polar orthorhombic (Pca21) Hf0.5Zr0.5O2 with Gd on 6.25% of the cation sites, Si on 3.12% of the cation sites and compensating vacancies on 1.56% of the O sites, stress-free, one quasi-random Zr15Hf14Gd2SiO63 cell; r2SCAN+rVV10 (remark: not checked against measurements); cell parameter a: 5.261 Å; b lattice parameter: 5.062 Å; c-axis lattice constant: 5.090 Å
Ga-substituted Al0.67Sc0.33N in the rocksalt structure (Ga cation-site fraction 16.7%), zero external stress, random alloy modelled by one Al24Sc16Ga8N48 SQS; r2SCAN; cell parameter a: 4.246 Å
Mg2Ni3P in R-3m; r2SCAN; unit-cell edge length a: 4.9318 Å; c lattice constant: 10.7685 Å [lab value: a = 4.971, c = 10.961 Å (X-ray diffraction)]
noncentrosymmetric orthorhombic Pca2₁ polymorph of Hf0.5Zr0.5O2, (001) film, in-plane biaxial strain -1%, a single quasi-random Hf16Zr16O64 configuration; PBEsol (remark: not checked against measurements); cell parameter a: 5.190 Å; b lattice parameter: 4.984 Å; c-axis lattice constant: 5.090 Å